First-principles data

When Zn$_3$GdN$_3$ (P6$_3$/mmc) is calculated with r²SCAN, the volume is 13 Å3/atom.
We ran r²SCAN on AgZr$_2$Sc$_3$ (P4/mmm) and found that its volume is 23 Å3/atom.
We ran r²SCAN on Zn$_2$WTi$_3$ (P4/mmm) and found that its volume is 16 Å3/atom.
When EuCaLi$_4$Ge$_2$ (Pmm2) is calculated with r²SCAN, the volume is 22 Å3/atom.
When YMnNiC2 (I-4m2) is calculated with r²SCAN, the volume is 11 Å3/atom.
We ran r²SCAN+rVV10 on Rb2PmSmTe4 (P2/m) and found that its volume is 38 Å3/atom.
When AlKAs$_2$O$_7$ (P$\bar{1}$) is calculated with r²SCAN, the volume is 13 Å3/atom. As measured, it has a volume of 13.33 Å³/atom (293 K, diffraction).
When In$_2$Mg$_3$Ba$_4$ (C2/m) is calculated with r²SCAN, the volume is 39 Å3/atom.
When Pt$_7$Eu$_3$B$_2$ (R$\bar{3}$m) is calculated with r²SCAN, the volume is 17 Å3/atom. Experimentally, Pt7Eu3B2 (R-3m) has a volume of 16.95 Å³/atom (293 K, diffraction).
We ran r²SCAN+rVV10 on Bi$_3$IrBa (Pmn2$_1$) and found that its volume is 30 Å3/atom.
When Sc2MoAl3 (R-3m) is calculated with r²SCAN, the volume is 18 Å3/atom.
We ran r²SCAN on Al$_2$Pt$_9$Sc (P4/mmm) and found that its volume is 15 Å3/atom.
We ran r²SCAN on NbLa$_2$N$_3$ (C2/c) and found that its volume is 17 Å3/atom.
We ran r²SCAN on MoNb (P4/nmm) and found that its volume is 17 Å3/atom.
When Rh$_2$RuZrB (P4/mmm) is calculated with r²SCAN, the volume is 14 Å3/atom.
We ran r²SCAN+U on FeV$_2$P$_3$O$_{12}$ (P$\bar{1}$) and found that its volume is 12 Å3/atom.